CaCN2 (calcium carbodiimide) (R-3m) by HSE06 => calculated VBM–CBM gap 4.82 eV
SrMgZr3CN4 (R3m) by HSE06 => calculated VBM–CBM gap 0.09 eV
Li2O (dilithium oxide) (P63/mmc) by HSE06 => calculated VBM–CBM gap 7.21 eV [measured: Li2O (Fm-3m): band gap = 8.0 eV]
Cs2PbCdO4 (I-4) by GW (G0W0 from HSE06) => calculated VBM–CBM gap 3.19 eV
chalcopyrite MgSnP2, start: r²SCAN by GW (G0W0 from r2SCAN) => calculated VBM–CBM gap 2.29 eV
AlTi2N3 (P63mc) by r²SCAN => calculated VBM–CBM gap 0.00 eV
AgAlS2 (silver thioaluminate) (P3m1) by G0W0 with spin-orbit coupling => calculated VBM–CBM gap 3.07 eV [measured: AgAlS2 (chalcopyrite, I-42d): band gap = 3.13 eV]
Cs2BiCu3S4 (C2/m) by r2SCANh => calculated VBM–CBM gap 1.72 eV
NiCoMnO5(OH) (Pmn21) by HSE06 => calculated VBM–CBM gap 1.74 eV
Rb2PdSe2 (Immm) by DD-r2SCANH with spin-orbit coupling => calculated VBM–CBM gap 2.22 eV
Cs3MgInSn3 (P21/m) by r²SCAN => calculated VBM–CBM gap 1.17 eV
paramelaconite (Cu4O3) by r²SCAN => calculated VBM–CBM gap 0.60 eV [measured: Cu4O3 (I41/amd): band gap = 1.5 eV (film, optical absorption)]